Calculated properties

| compound | space group | case | method | remark | atomic volume [Å^3/atom] | measured |
|---|---|---|---|---|---|---|
| HfZrS3Se | #6 | - | r2SCAN+D3(BJ) | - | 23.2 | - |
| NbCu2 | I4/mmm | - | r2SCAN | - | 13.7 | - |
| In2Ga3P4As | #8 | at 6 GPa | r2SCAN | - | 21.3 | - |
| Ta5Mo3 | #123 | - | HSE06 | - | 16.9 | - |
| BF2 | #14 | at 1 GPa | PET-OMat-S+D3(BJ) (machine-learned potential) | - | 12.9 | BF2 (P21/c) at ambient pressure: volume = 14.07 Å³/atom (diffraction) |
| BaAgF6 | C2/m | - | PBEsol | - | 14.8 | - |
| UAuCu4 | #216 | +0.8% strain applied along the [001] axis | r2SCAN | not the ground state; doubtful | 15.1 | - |
| BaF2 | #194 | at 16 GPa | PBEsol | - | 13.8 | BaF2 (Fm-3m) at ambient pressure: volume = 19.86 Å³/atom (diffraction) |
| AgCNO | #58 | - | PBEsol | - | 15.0 | - |
| YGeTaO6 | #149 | biaxially strained by -3% in the (0001) plane | PBEsol | - | 11.8 | - |
| Ge4S3Se | Pmm2 | - | r2SCAN+rVV10 | - | 20.7 | - |
| YbI2 | #58 | - | MS2 | - | 40.1 | - |
| Ta3NbMo2 | #139 | - | MACE-MPA-0 (machine-learned potential) | - | 17.3 | - |
| MgIrRuNiC | #47 | - | PBEsol | - | 12.3 | - |
| SnPt2S4Se2 | #156 | biaxially strained by -0.75% in the (0001) plane | HSE06+D3 | - | 21.0 | - |
| TiMo2 | Fd-3m | - | EAM (force field) | - | 17.6 | - |
| Al6P2AsSb3 | #156 | - | HSE06 | - | 25.1 | - |
| rutile NiF2 | - | - | PBEsol | - | 10.9 | volume = 11.11 Å³/atom (diffraction) |
| TaNi3Si5 | #44 | - | PBEsol | - | 13.8 | - |
| W2Cu5Pt7Au2 | #121 | - | PBEsol | - | 14.3 | - |
| PbZnSSe | #186 | - | PBEsol | - | 27.6 | - |
| PbSn2S3 | #164 | -2.25% strain applied along the [1-100] axis | PBEsol | - | 24.0 | - |
| MgCd2Sn2Se5 | #166 | 40% unlike-species pairs, R-3m ordering | r2SCAN | - | 24.2 | - |
| Ba2HfGeO6 | #123 | - | SevenNet-0 (machine-learned potential) | - | 13.6 | - |
| ErCoC | #131 | -0.8% strain applied along the [100] axis | MACE-MPA-0 (machine-learned potential) | - | 14.6 | - |
| Si | #166 | - | HISS+SOC | doubtful: it relaxed to a cell whose proportions differ from the given one's by over 8% | 13.8 | Si (Fd-3m): volume = 20.02 Å³/atom (diffraction) |
| PtCo3Pd | Imm2 | - | MACE-MPA-0 (machine-learned potential) | - | 13.0 | - |
| NbMo3Se6Te2 | #156 | at 2 GPa | r2SCAN+D3(BJ) | - | 21.1 | - |
| La2CoAlO6 | R-3 | - | r2SCAN | - | 10.9 | - |
| CaLa2Zn6 | #191 | - | PBEsol | - | 21.5 | - |
| Ta3WTi2C6 | #164 | - | HSE06 | - | 10.5 | - |
| FeRhPdMn | #119 | at 6 GPa | r2SCAN | doubtful: it relaxed to a cell whose proportions differ from the given one's by over 8% | 13.5 | - |